Formula  Space group  Case  observed  Method  Remark  Result
CdSn5Se6  C2/m, #12  neutral Se on the Sn site (site 3 of 3), 36-atom cell, chemical potentials of the pure elements  -  DFT-LDA  doubtful: it includes the strain energy of another functional's geometry  energy of formation 1.04 eV
Rh4Zn3Sb(1 0 0) slab  I4/mmm, #139  8.6 Å thick  -  DFT (PBEsol)  -  E_vac − EF 4.76 eV
ordered Ga0.75Al0.25Se0.5S0.5  P3m1, #156  neutral Ga on the Al site, simulation box of 32 atoms  -  evGW@r²SCAN  -  calculated largest gap near EF 2.415 eV; calculated gap between the highest occupied and lowest unoccupied levels 2.415 eV
VPO5  P4/nmm, #129  -  VPO5 (Pnma): volume = 11.87 Å³/atom (diffraction)  rVV10  -  volume 11.8 A^3/atom